| Formula | Symmetry | System | Functional | Remark | Result | experiment |
|---|---|---|---|---|---|---|
| KLuS2 | R-3m | under 2 GPa pressure | DFT-PBEsol | without LO-TO splitting | highest zone-center phonon frequency 293 cm-1 | KLuS2 (R-3m) at ambient pressure: highest zone-centre phonon = 287 cm⁻¹ (single crystal, 300 K, Raman) |
| MoS2Se2W | - | 2D sheet | DFT-PBEsol | - | ionization energy 5.51 eV | - |
| BaIn2P2 | P63/mmc | - | DFT-PBEsol | - | density 5.231 g/cm³; mean distance to the nearest neighbour 2.744 Å; lattice constant a 4.162 Å; lattice constant c 18.16 Å; mean distance from the Ba site to its 6 nearest neighbours 3.168 Å | - |
| OSZn2 | Cm | sheared by +3% between the [001] and [100] axes | WC | - | hole mass (harmonic mean over directions) 0.430 m_e | - |
| Co4GeSi3 | R3 | +1% biaxial strain in the (0001) plane | DFT-r2SCAN | - | volume 11.0 Å³/atom | - |
| Al2S2Te | I41md | constrained to the Ga2S2Te lattice | DFT-r2SCAN | - | computed band gap 3.11 eV | - |
| GeSe | - | 2D sheet, in-plane strain: +1.5%, biaxial | DFT-PBE | without LO-TO splitting | highest zone-center phonon frequency 235 cm-1 | - |
| TaMo3S6Se2 | Pm | +2% biaxial strain in the (001) plane, other dimensions held | DFT-PBEsol | doubtful | density of states within about 0.4 eV of the Fermi level 0.245 states/eV per atom | - |
| CGePb2 | P-4m2 | sheared by +2.25% between the [001] and [100] axes | DFT-r2SCAN | - | density of states within about 0.2 eV of the Fermi level 0.309 states/eV per atom | - |
| Sb2RuFeO6 | C2/m | at 10 GPa | DFT-PBEsol | doubtful | largest spin moment on one atom 1.978 μB | - |
| Ba2Zr6BCl17 | I4/m | +2.4% biaxial strain in the (110) plane, other dimensions held | PET-MAD-S 1.6 (machine-learned potential) | - | energy relative to the unstrained cell 4.914 meV/atom; mean in-plane stress, positive in tension 1.188 GPa | - |
| NTi | - | constrained to the ScN lattice | DFT-PBE | - | mean distance to the nearest neighbour 2.259 Å; mean distance from the Ti site to its 6 nearest neighbours 2.259 Å | - |
| O6PbSrTiZr | F-43m | +3.6% biaxial strain parallel to (001), zero out-of-plane strain | DFT-PBE | - | energy relative to the unstrained cell 37.30 meV/atom; mean in-plane stress, positive in tension 11.34 GPa | - |
| O6Sr2TiZr | Pmm2 | - | DFT-PBEsol | doubtful | mean electron effective mass 0.84 m_e | - |
| MnO6RbV | Imma | - | DFT-r2SCAN | - | density of states within about 0.4 eV of the Fermi level 0.443 states/eV per atom; spin polarisation near the Fermi level 92.17 %; largest spin moment on one atom 1.501 μB | - |
| SnC2O6 | C2 | - | SevenNet-0 (machine-learned potential) | - | shear modulus (Hill average) 25.11 GPa; Young's modulus (Hill average) 68.36 GPa; Poisson's ratio (Hill average) 0.361; longitudinal speed of sound in a polycrystal 5.233 km/s; transverse speed of sound in a polycrystal 2.437 km/s; elastic Debye temperature 374.1 K | - |
| alpha-quartz O2Si | P3221 | - | DFT-PBE | - | volume 13.3 Å³/atom | volume = 12.62 Å³/atom (diffraction) |
| HgNO3 | R3m | - | MACE-MPA-0 (machine-learned potential) | doubtful: it relaxed to a cell whose proportions differ from the given one's by over 8% | shear modulus (Hill average) 3.06 GPa; Young's modulus (Hill average) 8.73 GPa; elastic constant C11 56.62 GPa; elastic constant C12 53.84 GPa; elastic constant C13 6.68 GPa; elastic constant C33 11.18 GPa | - |
| Ca2MnO6Ti | Fm-3m | - | DFT-r2SCAN | not the ground state | mean electron effective mass 0.58 m_e | - |
| BrCoNiP | P3m1 | - | DFT (LDA) | doubtful: it includes the strain energy of another functional's geometry | formation energy -0.01 eV/atom | - |
| AlCu | R-3m | - | DFT-PBEsol | - | density of states within about 0.2 eV of the Fermi level 0.334 states/eV per atom | - |
| SrGeO3 | R32 | - | r²SCAN+rVV10 | - | volume 12.6 Å³/atom | SrGeO3 (C2/c): volume = 15.91 Å³/atom (293 K, diffraction) |
| GaYO3 | P3m1 | - | DFT-PBEsol | - | lowest optical phonon at the zone centre (negative if imaginary) 101.6 cm⁻¹; mean electronic relative permittivity 4.871; long-wavelength refractive index (mean over directions) 2.207 | - |
| Ga2AlSb3 | I-4m2 | - | PET-MAD-S 1.6+D3(BJ) (machine-learned potential) | - | volume 28.6 Å³/atom | - |
| C3GePb3Sn | Pm | -2% biaxial strain parallel to (100) | MACE-MPA-0 (machine-learned potential) | - | energy relative to the unstrained cell 7.797 meV/atom; mean in-plane stress, positive in tension -3.004 GPa | - |
| Ag4Li2O3 | P-3m1 | under 4 GPa pressure | DFT-PBEsol | - | lattice constant a 3.026 Å; lattice constant c 13.50 Å; density 7.656 g/cm³; mean distance to the nearest neighbour 2.139 Å; shortest distance from Li to its first shell of neighbours 1.882 Å; longest distance from Li to its first shell of neighbours 1.882 Å | - |
| YLuAl2O6 | P-3m1 | +0.8% biaxial strain in the (10-10) plane | HSE06@PBE | - | computed band gap 5.23 eV | - |
| Zn5Se2Te3 | I-4m2 | - | PET-OMAD-S+D3(BJ) (machine-learned potential) | - | elastic constant C44 33.26 GPa; Poisson's ratio (Hill average) 0.315; longitudinal speed of sound in a polycrystal 3.965 km/s; transverse speed of sound in a polycrystal 2.062 km/s; elastic Debye temperature 235.6 K | - |
| Na2O6TeV | R3 | - | DFT-r2SCAN | - | largest spin moment on one atom 0.950 μB | - |
| GeSc2Te4 | R-3m | - | rVV10 | - | volume 30.1 Å³/atom | - |
| CaHgMg2O4 | R3m | under 10 GPa pressure | r²SCAN+D3(BJ) | doubtful | hole mass (harmonic mean over directions) 1.514 m_e | - |
| O5TiW | Pmn21 | +2% axial strain in the [010] direction | DFT-PBE | - | energy relative to the unstrained cell 1.822 meV/atom; uniaxial stress, positive in tension 1.951 GPa | - |